We ran r2SCAN on AgAlY [#189] and found that its formation energy is -0.46 eV atom⁻¹.
We ran HSE06 on GeNi9Sb2 [#123] (ε_[001] = -1%, uniaxial) and found that its DOS within ~0.4 eV of EF is 0.426 states/eV per atom, its E_strain is 0.655 meV per atom and its uniaxial tensile stress (negative in compression) is -1.712 GPa.
We ran PBEsol on MnNi2Pt [#123] and found that its bulk modulus K is 215 GPa.
When C13H11Br2N2Sb [#8] is calculated with r2SCAN, the static dielectric constant κ is 4.9.
When SnPtS2Te2 [Imm2] (-2% uniaxial strain along [010]) is calculated with HSE06 (remark: doubtful), the theoretical energy band gap is 0.28 eV.
When La2N2Se2Sn [#139] is calculated with PET-OMat-S+D3(BJ) (machine-learned potential), the V/N is 19.6 Å^3/atom.
When NbPt3 [#221] (under uniaxial strain of +1.5% in the [001] direction, other dimensions fixed) is calculated with LDA, the DOS within ~0.2 eV of EF is 1.395 states/eV per atom and the Fermi velocity averaged over the Fermi surface is 2.451 10⁵ m/s.
We ran PBEsol on defect chalcopyrite Ga2MnSe4 (ε_[001] = +1%, uniaxial) and found that its theoretical energy band gap is 0.60 eV. Experimentally, unstrained Ga2MnSe4 (defective chalcopyrite, I-4) has a band gap of 2.67 eV (single crystal, 0 K, temperature-dependent optical absorption).
We ran PBEsol on ordered In0.5Al0.5P0.5Sb0.5 [#11] (under biaxial strain of +2% in the (001) plane) (remark: doubtful) and found that its E_strain is 5.795 meV per atom.
We ran r2SCAN on BaHMgP [#129] and found that its formation energy is -0.97 eV atom⁻¹.
When Ba2CuPt [#11] is calculated with SCAN, the DOS within ~0.2 eV of EF is 0.582 states/eV per atom.
We ran GAM on CuMnSc2Si4 [#38] (keeping the Sc2MnCuGa4 lattice) and found that its net magnetic moment μ is 0.23 μ_B/atom.
When BaCaGeS4 [#11] is calculated with TASK, the optical transition energy (median) is 7.864 eV.
When Co2Cu4Ni [#1] is calculated with r2SCAN, the net magnetic moment μ is 0.58 μ_B/atom.
When NbW3Se8 [Pmm2] is calculated with optPBE-vdW, the V/N is 22.0 Å^3/atom.
When Pd2Si [#139] is calculated with r2SCAN, the DOS within ~0.4 eV of EF is 0.320 states/eV per atom.
When AsBr2ClSr3 [#123] is calculated with LAK, the CBM effective mass is 0.42 m0.
We ran PBEsol on FeIr2Nb3Ti6 [#65] and found that its V/N is 15.3 Å^3/atom.
When CoF4Ge [#31] is calculated with HSE06, the net magnetic moment μ is 0.50 μ_B/atom.
We ran LDA on Au5Ta [#123] (remark: doubtful: it includes the strain energy of another functional's geometry) and found that its formation energy is -0.07 eV atom⁻¹.
When Pb3Po4Sr [#221] is calculated with HSE06, the density is 8.550 g/cm3, the nearest-neighbor distance averaged over all atoms is 3.348 Å, the cell length a is 6.695 Å and the average of the 6 shortest interatomic distances from the Pb site is 3.348 Å.
We ran r2SCAN on ordered Hf0.5Ti0.5CrN [#6] (remark: doubtful) and found that its average of the 3 shortest interatomic distances from the Cr site is 1.987 Å.
We ran MACE-MPA-0 (machine-learned potential) on GdHO [#166] and found that its V/N is 13.3 Å^3/atom.
We ran HLE17 on BaO6SbTa [#149] and found that its E_onset (α = 10 μm⁻¹) is 4.051 eV, its power reflection coefficient at 589 nm is 10.89 %, its refractive index at 589 nm is 1.985, its Im(ñ) at 589 nm is 0.000, its refractive index at 193 nm is 1.806 and its Im(ñ) at 193 nm is 0.649.
When INaO6Pt [#149] is calculated with PBEsol, the elastic stiffness coefficient c13 is 22.54 GPa, the elastic stiffness coefficient c33 is 46.26 GPa, the elastic stiffness coefficient c44 is 17.34 GPa, the Poisson's ratio (Hill) is 0.280, the vL (polycrystal) is 4.184 km/s and the vt (polycrystal) is 2.313 km/s.
We ran mTASK on C8H6N2O2Se4 [#2] and found that its theoretical smallest direct gap is 1.301 eV.
When N3OTaY2 [#71] (pressurized to 10 GPa) is calculated with r2SCAN, the theoretical energy band gap is 0.47 eV.
When CrN4V3 [#166] is calculated with LDA, the spin polarization around the Fermi energy is 7.20 %.
We ran rSCAN on K4P2Pt [#166] and found that its DOS within ~0.2 eV of EF is 0.851 states/eV per atom.
We ran PBEsol on Mn5Ga3 [I4/mcm] (remark: without LO-TO splitting) and found that its highest Γ-point phonon frequency is 322 1/cm.
When Fe3Pt2PdNi6 [Pmm2] is calculated with MACE-MPA-0 (machine-learned potential), the formation energy is -0.12 eV atom⁻¹.
When F7Tl3V [#8] is calculated with r2SCAN, the theoretical k-mesh bandgap (can be wider than the actual bandgap, values under 0.1 eV given as 0) is 0.69 eV.